Calculated properties

formula, space group, system, functional, remark, result, experiment
aluminum indium nitride Al2InN3, P-3m1, -, r²SCAN, -, computed band-gap energy 3.22 eV, -
delafossite AgAlO2, R-3m, -, GW (G0W0@PBE), -, computed band-gap energy 2.58 eV, "optical gap 3.6 eV (powder, diffuse reflectance)"
ordered Zr0.5Ti0.5Si2, Amm2, external pressure of 12 GPa, GGA-PBEsol, -, average volume per atom 14.0 A^3/atom, -
W2MoS3Se3, -, free-standing 2D crystal, rVV10, doubtful, valence band maximum below the vacuum level 5.96 eV, -